DFT results

[DFT (r2SCAN)] Sc3Zr2N4 (R-3m): E_f = -1.87 eV atom⁻¹
[hybrid DFT (HSE06)] Rb3CuHg2Cl8 (P-3m1): calculated min. direct gap = 1.67 eV, calculated band-gap energy (incl. SOC) = 1.64 eV, calculated lowest direct energy gap with spin–orbit effects = 1.64 eV
[DFT (r2SCAN)] Mg4Rh2Ag (R-3m): R at λ = 450 nm = 56 %, R at λ = 550 nm = 62 %, R at λ = 633 nm = 67 %, R at λ = 650 nm = 67 %
[r2SCAN+rVV10] Rb2Li2PaS4 (C2/m): electron effective mass along the b axis = 3.0 m0, me*[001] = 9.4 m0
[r2SCAN+rVV10 shifted to the HSE06 gap] K4OBrCl (Cmcm): static index of refraction (electronic only) = 1.58, high-frequency dielectric constant = 2.51, index of refraction n for 589 nm light = 1.63, Δn (long-wavelength limit) = 0.019, birefringence Δn at 589 nm = 0.009, E_onset (direct absorption, α = 1/μm) = 2.72 eV
[DFT (r2SCAN)] SrMg4Sn3 (P4/mmm): average net Bader charge per Sr atom = 1.43 e, average net Bader charge per Mg atom = 1.49 e, average net Bader charge per Sn atom = -2.46 e
[DFT (r2SCAN)] RuAuZn2 (P4/mmm): imaginary part of the dielectric constant due to interband transitions at 3 eV = 11, imaginary part of the dielectric constant due to interband transitions at 5 eV = 8.2
[DFT (r2SCAN)] HfZrFeCo (F-43m): real part of the dielectric function at 633 nm = 12, Im(ε) at 633 nm = 22
[DFT (r2SCAN)] La2PdSn8 (P4/mmm): E_f = -0.45 eV atom⁻¹
[r2SCAN+U+rVV10] MnFeCl5 (C2/c): cell volume per atom = 25.9 Å³ per atom
[r2SCAN+U] SrAcCrO4 (I4mm): me* (DOS) = 0.60 m0, effective density of states in the conduction band at 300 K = 1.2e+19 cm^-3, energy of the next same-spin conduction band above the lowest conduction band = 0.22 eV, effective mass of a hole (m*h) = 4.2 m0, valence-band density-of-states effective mass = 7.0 m0, effective DOS Nv (T = 300 K) = 4.6e+20 cm^-3
[DFT (r2SCAN)] CsAu (Cmcm): calculated min. direct gap = 0.46 eV, calculated band-gap energy (incl. SOC) = 0.42 eV; vs experiment: CsAu (Pm-3m): band gap 2.5 eV
[DFT (r2SCAN)] Cs2Cd3ScF12 (R-3m): Cs 5p orbital occupancy per atom = 6.0, DOS-weighted average of E − EF over occupied Cs 5p states = -5.30 eV, Cd 4d orbital occupancy per atom = 9.9, DOS-weighted average of E − EF over occupied Cd 4d states = -5.07 eV, Sc 3d orbital occupancy per atom = 1.0, DOS-weighted average of E − EF over occupied Sc 3d states = -2.47 eV
[r2SCAN+rVV10] C15H15ClO6 (P21): C 2p orbital occupancy per atom = 2.6, centroid of the occupied C 2p PDOS (E_VBM = 0) = -4.84 eV, H 1s orbital occupancy per atom = 0.7, centroid of the occupied H 1s PDOS (E_VBM = 0) = -4.96 eV, O 2p orbital occupancy per atom = 4.4, centroid of the occupied O 2p PDOS (E_VBM = 0) = -3.81 eV
[DFT (r2SCAN)] Sr3TcN3 (R-3): (ρλ)_max (worst transport axis) = 201 ×10⁻¹⁶ Ω m²
[r2SCAN+U] BaLaBiNiO6 (P1): effective mass of electrons at an angle of 17° to [101] = 0.38 m0, electron effective mass at 15° from the b axis = 0.55 m0, effective mass of electrons at an angle of 15° to [10−1] = 0.59 m0